According to GGA-PBE, 3R-CuAlO2 (remark: without LO-TO splitting) has a highest-frequency Γ mode without LO–TO splitting of 731 cm^-1. Experiment gives it a highest zone-centre phonon of 767 cm⁻¹ (delafossite, powder, Raman spectroscopy).

According to LDA, HfPdSi (F-43m) has a hole conductivity effective mass (directional harmonic mean) of 0.548 mₑ, a Voigt–Reuss–Hill shear modulus of 67.30 GPa, a VRH-averaged elastic modulus E of 178.2 GPa, a C11 of 230.7 GPa and a C12 of 137.9 GPa.

According to GGA-PBEsol, cassiterite (SnO2) (at 12 GPa) has a (V − V0)/V0 of -5.421 %.

According to GGA-PBEsol, B2 YIn (Pm-3m) has a density of states N(E) averaged over approximately EF ± 0.2 eV of 0.493 states/eV per atom, an average Fermi velocity of 4.247 10⁵ m/s, a Voigt–Reuss–Hill shear modulus of 23.29 GPa, a VRH-averaged elastic modulus E of 62.32 GPa, a C11 of 72.67 GPa and a C12 of 59.60 GPa.

According to GW (G₀W₀@PBE), C2 Si1 Ti1 (P-4m2) (-3% biaxial strain in the (110) plane) has a theoretical band gap of 0.72 eV.

According to GGA-PBEsol, O3-NaRhO2 (+3% biaxial strain in the (11-20) plane) has a unit-cell edge length c of 15.74 Å, a crystallographic density Dx of 5.837 g cm⁻³, a mean nearest-neighbour distance of 2.153 Å, a d_min(Rh–first shell) of 2.068 Å, a maximum first-shell Rh–neighbour separation r_max of 2.092 Å and a lattice strain Δd/d0 of the (11-20) planes of -1.770 %. In experiments on unstrained NaRhO2 (R-3m), a = 3.097, c = 15.527 Å (diffraction).

At the PET-MAD-S 1.6 (machine-learned potential) level, 3C-SiC (-2.4% uniaxial strain along [110]) shows a κl,avg (300 K) of 508.9 W/m·K and a mean κ_lat of the monoisotopic crystal at room temperature of 584.9 W/m·K. As measured, unstrained SiC (β, F-43m) has a thermal conductivity of 4.9 W/(cm K), or 490 W/(m K).

At the GGA-PBEsol level, Al1 In2 N3 (P-3m1) (-2.4% uniaxial strain along [0001]) shows a CBM effective mass of 0.15 mₑ.

At the GGA-PBEsol level, D022 TaNi3 (I4/mmm) shows an average volume per atom of 11.9 A^3/atom. Experiment gives it a volume of 12.26 Å³/atom (diffraction).

At the HSE level, half-Heusler ScPtSb (F-43m) shows a theoretical band gap of 1.04 eV.

According to GGA-PBEsol, Mg1 O1 (at 3 GPa) has a compression modulus of 170 GPa. As measured, Mg1 O1 (periclase, Fm-3m) at ambient pressure has a bulk modulus of 160 GPa (isothermal).

According to GGA-PBE, Ge1 In1 Ti2 (P63/mmc) has a density of states N(E) averaged over approximately EF ± 0.2 eV of 0.624 states/eV per atom.

According to HSEsol, CaSn2Sb2 (P-3m1) has a theoretical band gap of 0.00 eV.

At the r²SCAN level, Ba3Sr5 (I4/mmm) shows a mixing enthalpy (reference states: Sr and Ba, both in space group Fm-3m) of 0.477 meV atom⁻¹.

At the r²SCAN level, beta-NaN3 (started as R3m) shows an average volume per atom of 14.2 A^3/atom.

At the GGA-PBEsol level, Ti2CN (R3m) shows an average volume per atom of 12.2 A^3/atom.

At the r²SCAN level, rock-salt ScS (+2.4% uniaxial strain along [001], other dimensions held) shows a resistivity–mean free path product in the basal plane of 8.590 10⁻¹⁶ Ω m², a bulk resistivity × MFP, c direction of 9.118 10⁻¹⁶ Ω m², an E_strain of 7.164 meV atom⁻¹ and a uniaxial tensile stress (negative in compression) of 5.184 GPa.

At the r²SCAN level, C1 N1 Na1 O1 (R3m) (+0.75% biaxial strain in the (0001) plane) shows a lattice strain Δd/d0 of the (0001) planes of -0.349 %.

According to HSE, zinc-blende InAs (F-43m) (at 3 GPa) has a theoretical band gap of 0.50 eV. Experimentally, InAs (zincblende, F-43m) at ambient pressure has a band gap of 0.35 eV (300 K).

According to GGA-PBEsol, NiB (Cmcm) (at 3 GPa) has a ρ(300 K) of 9.8 μΩ-cm. As measured, NiB (Cmcm) at ambient pressure has a resistivity of 50 μΩ cm (295 K).

According to GGA-PBEsol, ScNi2Al (Fm-3m) has a density of states N(E) averaged over approximately EF ± 0.2 eV of 0.576 states/eV per atom, an average Fermi velocity of 4.950 10⁵ m/s, a Voigt–Reuss–Hill shear modulus of 63.51 GPa, a VRH-averaged elastic modulus E of 166.1 GPa, a C11 of 205.4 GPa and a C12 of 113.5 GPa.

At the GGA-PBEsol level, Ba3 Cl8 Sr1 (Pm-3m) shows a compression modulus of 35 GPa.

According to GFN1-xTB (tight binding), cubic BAs (F-43m) (-1.2% biaxial strain in the (001) plane) has an average volume per atom of 12.8 A^3/atom. As measured, unstrained BAs (F-43m) has a volume of 13.63 Å³/atom (diffraction).

According to SevenNet-0 (machine-learned potential), C1 Hf2 P1 (P-3m1) has an average volume per atom of 15.3 A^3/atom.

At the GGA-PBEsol level, InAlP2 (P-4m2) shows a theoretical band gap of 1.33 eV. When In0.5Al0.5P (zincblende random alloy, F-43m) is measured, the smallest direct gap is 2.6 eV (film, low-temperature optical absorption).

According to PET-OMat-S (machine-learned potential), Si2CSn (Fmm2) (remark: without LO-TO splitting) has a highest-frequency Γ mode without LO–TO splitting of 678 cm^-1.

At the GGA-PBEsol level, C1 Si1 W1 (I4mm) shows an average volume per atom of 11.8 A^3/atom.

At the GGA-PBEsol level, Hg1 S3 Zn2 (P3m1) shows a theoretical band gap of 0.65 eV.

According to LDA, TaSb2 (I4/mcm) has a formation energy per atom of -0.12 eV/atom.

At the r²SCAN level, Ag2 Au1 Sb1 (P-3m1) shows a minimum optical phonon frequency ω_min at the Γ point (imaginary modes negative) of 33.82 cm^-1.

According to GGA-PBEsol, Cu2ZnGeTe4 (I-42m) has a C44 of 32.77 GPa, a polycrystalline Poisson's ratio ν (Hill average) of 0.313, a polycrystalline longitudinal sound velocity of 3.801 km/s, a transverse elastic wave velocity in the polycrystal of 1.982 km/s and an elastic Debye temperature θD of 221.1 K.

According to r²SCAN, B2 AuLu has a ρ(300 K) of 18.0 μΩ-cm.